Calculated properties

DFT (r2SCAN) predicts that trigonal NbWC (#156) has a volume of 13.2 Å³/atom.
SG4 gives cubic barium stannate a volume of 14.0 Å³/atom. As measured, BaSnO3 (Pm-3m) has a volume of 13.87 Å³/atom (diffraction).
GFN1-xTB (tight binding) gives orthorhombic Al$_3$BP$_4$ (#25) a volume of 19.0 Å³/atom.
r2SCAN+D3(BJ) predicts that monoclinic Cs$_2$RbKF$_4$ (#10) has a volume of 23.3 Å³/atom.
WC gives HfZn (P4/mmm) a volume of 17.2 Å³/atom.
PET-MAD-S 1.6 (machine-learned potential) predicts that tetragonal BeAgAuGeS$_4$ (#82) has a volume of 19.5 Å³/atom.
DFT (LDA) predicts that monoclinic ZrSiN$_2$O (#9) has a volume of 15.0 Å³/atom.
DFT (PBEsol) predicts that rhombohedral NaRhSSe (#160) has a volume of 19.1 Å³/atom.
DFT (PBEsol) predicts that tetragonal ScZrP$_2$ (#123) has a volume of 18.0 Å³/atom.
hybrid DFT (HSE06) gives hexagonal TaRuCo (#194) a volume of 13.4 Å³/atom.
DFT (r2SCAN) gives monoclinic In$_3$P$_2$Sb (#8) a volume of 28.7 Å³/atom.
hybrid DFT (HSE06) gives Sr3Be3Sb2AsH3 (R3) a volume of 18.1 Å³/atom.
WC predicts that orthorhombic MgZnO$_2$ (#65) (-0.5% biaxial strain in the (001) plane) has a volume of 12.4 Å³/atom.
DFT (r2SCAN) gives hexagonal molybdenum dinitride (#187) (+2.25% biaxial strain in the (0001) plane) a volume of 9.8 Å³/atom.
DFT (r2SCAN) gives rhombohedral In$_3$Ga$_2$As$_5$ (#160) (-1.5% biaxial strain in the (0001) plane) a volume of 25.6 Å³/atom.
PET-OMat-S+D3(BJ) (machine-learned potential) predicts that orthorhombic Ba$_3$CaSe$_4$ (#65) has a volume of 33.4 Å³/atom.
PET-OMat-S (machine-learned potential) predicts that Ta4MoW (Cmmm) has a volume of 17.4 Å³/atom.
DFT (r2SCAN) gives NaLaS2 (R-3m) a volume of 25.6 Å³/atom.
r2SCAN+D4 predicts that trigonal B$_6$PAs$_3$Sb$_2$ (#156) has a volume of 14.6 Å³/atom.
hybrid DFT (HSE06) gives tetragonal MgLu$_2$Zn (#123) a volume of 24.1 Å³/atom.
r2SCAN+SOC predicts that tetragonal Sr$_2$Ir$_2$InSi (#99) has a volume of 24.4 Å³/atom.
DFT (LDA) gives B2 YIr (#221) a volume of 18.9 Å³/atom. In experiments on it, the volume is 19.65 Å³/atom (diffraction).
WC predicts that cubic InGa$_2$Sn (#225) has a volume of 22.2 Å³/atom.
DFT (PBEsol) predicts that tetragonal Zn$_2$OS (#122) (-2.4% biaxial strain in the (100) plane) has a volume of 14.8 Å³/atom.